DFT results

Q: What does r2SCAN, Reuss's bound at 300 K give for tetragonal Fe<sub>3</sub>Ni<sub>2</sub> intermetallic (I4/mmm)?
A: The B<sub>R</sub> (300 K, r2SCAN) is 177.6 GPa.
When Fe0.60Ni0.40 (alloy, Fm-3m) is measured, the bulk modulus is 129 GPa (paramagnetic-state modulus).

Task: estimate the r2SCAN, Reuss's bound at 300 K result for orthorhombic ordered Mg<sub>0.5</sub>Zn<sub>0.5</sub>O (Pmc2<sub>1</sub>).
Answer: B<sub>R</sub> (300 K, r2SCAN) 132.0 GPa

Q: What does r2SCAN, Reuss's bound at 300 K give for monoclinic Ca<sub>2</sub>Pd<sub>2</sub>In intermetallic (C2/c)?
A: The B<sub>R</sub> (300 K, r2SCAN) is 59.5 GPa.

Q: What does r2SCAN, Reuss's bound at 300 K give for orthorhombic strontium zinc oxide SrZn<sub>2</sub>O<sub>3</sub> (Cmc2<sub>1</sub>)?
A: The B<sub>R</sub> (300 K, r2SCAN) is 109.9 GPa.

Task: estimate the r2SCAN, Reuss's bound at 300 K result for Th2S3-type Ti2O3 (Pnma).
Answer: B<sub>R</sub> (300 K, r2SCAN) 246.0 GPa
When Ti2O3 (Pnma) is measured, the bulk modulus is 258.3 GPa (powder, synchrotron X-ray diffraction under pressure).

Task: estimate the r2SCAN, Reuss's bound at 300 K result for ScCu2Al (Fm-3m).
Answer: B<sub>R</sub> (300 K, r2SCAN) 112.1 GPa

Task: estimate the r2SCAN, Reuss's bound at 300 K result for tetragonal lutetium beryllium carbide Lu<sub>2</sub>BeC<sub>2</sub> (I4/mmm).
Answer: B<sub>R</sub> (300 K, r2SCAN) 115.1 GPa

Task: estimate the r2SCAN, Reuss's bound at 300 K result for cubic ordered Mg<sub>0.25</sub>Zn<sub>0.75</sub>Se (P-43m).
Answer: B<sub>R</sub> (300 K, r2SCAN) 58.9 GPa

Task: estimate the r2SCAN, Reuss's bound at 300 K result for CsCl-type NiIn.
Answer: B<sub>R</sub> (300 K, r2SCAN) 125.9 GPa

Q: What does r2SCAN, Reuss's bound at 300 K give for tetragonal Mg<sub>2</sub>NiIn<sub>8</sub> intermetallic (P4/mmm)?
A: The B<sub>R</sub> (300 K, r2SCAN) is 45.6 GPa.

Q: What does r2SCAN+rVV10, Reuss's bound at 300 K give for hexagonal titanium germanide Ti<sub>2</sub>Ge (P6<sub>3</sub>/mmc)?
A: The B<sub>R</sub> (300 K, r2SCAN) is 134.7 GPa.

Task: estimate the r2SCAN, Reuss's bound at 300 K result for tetragonal Sm<sub>5</sub>Ir<sub>2</sub>Tl intermetallic (I4/mcm).
Answer: B<sub>R</sub> (300 K, r2SCAN) 52.9 GPa